With DFT (PBEsol), we obtain for a freestanding sheet of Hf3ZrS12 an ionisation energy of 5.9 eV.

Calculations on a sheet of Sn3S2Se4 (Cm) (1 layer) with HSE06@PBE (remark: doubtful) yield an ionisation energy of 6.4 eV.

With rev-vdW-DF2, we obtain for a thin (010)-oriented layer of RuTe2 (ruthenium ditelluride) (roughly 13 Å in thickness, outermost Te sites occupied by Se) an ionisation energy of 5.1 eV.

Calculations on the (100) surface of KO3Cl (Pnma) (13.8 Å film) with HSE06@PBE yield an ionisation energy of 7.6 eV.

Calculations on the (1 1 0) surface plane of alpha-copper indium diselenide (4.1 Å thick film) with DFT (PBEsol) yield an ionisation energy of 5.3 eV. As measured, CuInSe2 (I-42d) has an ionisation energy of 5.65 eV (single crystal, (011) face, photoelectron spectroscopy).

Calculations on the (0 0 1) surface plane of scheelite hafnium germanate (10.4 Å thick film) with DFT (PBE) yield an ionisation energy of 7.5 eV.

With r2SCAN+D4, we obtain for the (1 0 0) surface plane of KCdSb (P4/nmm, No. 129) (11.9 Å thick film) an ionisation energy of 3.4 eV.

Calculations on the (001) surface of rock-salt SnSe (Fm-3m) (6.0 Å film) with BLYP yield an ionisation energy of 4.0 eV. Experiment gives SnSe (orthorhombic (GeS-type, Pnma)) an ionisation energy of 4.92 eV ((100) face, XPS secondary cut-off).

Calculations on the (0 1 0) surface plane of In2GaP2As (Imm2, No. 44) (12.3 Å thick film) with DFT (LDA) yield an ionisation energy of 5.2 eV.

With hybrid DFT (HSE06), we obtain for the (11-20) surface plane of wurtzite mercury sulfide (10.4 Å thick film) (remark: doubtful: the cells may differ in a second way, such as a distortion that only some of them made, so their differences needn't come from the stated change) an ionisation energy of 6.0 eV. Experiment gives HgS (phase not stated) an ionisation energy of 5.9 eV (photoelectric threshold).

Calculations on a freestanding sheet of GaS (gallium(II) sulfide) with PBE+D4 yield an ionisation energy of 6.3 eV.

Calculations on the (0 1 0) surface plane of Ge2SSe (Cm, No. 8) (5.8 Å thick film) with HSEsol yield an ionisation energy of 5.0 eV. In the lab, Ge2SSe (alloy, Pnma) shows an ionisation energy of 5.6 eV (XPS).